DFT results

Formula & Symmetry & Case & Theory & Mean atomic volume [Å^3/atom] & expt. \\
\hline
Mn6 O7 Rb2 & P42/mnm, no. 136 & - & PBE+U & 15 & - \\
Au1 Cl1 Ga1 N1 & R3m, no. 160 & - & PET-OMAD-S (machine-learned potential) & 15 & - \\
Mo1 Nb1 Ru4 Ti2 & Pmmm, no. 47 & (100) in-plane biaxial strain of -3.6% & r²SCAN & 14 & - \\
C1 Ge1 Si1 Sn1 & P3m1, no. 156 & - & PBE & 19 & - \\
CdI2-type SnSe2 & - & uniaxial strain ε = +0.75% along [11-20] & PBE+D3(BJ) & 26 & unstrained SnSe2 (P-3m1): volume = 25.64 Å³/atom (diffraction) \\
Al1 As1 In2 Sb2 & I-4m2, no. 119 & - & LDA & 30 & - \\
ScPb2TaO6 & Pmm2 & -1% uniaxial strain along [100] & SevenNet-0 (machine-learned potential) & 14 & - \\
Ti2Ru3RhAl2 & P4/mmm & -2% biaxial strain in the (001) plane & PBE & 14 & - \\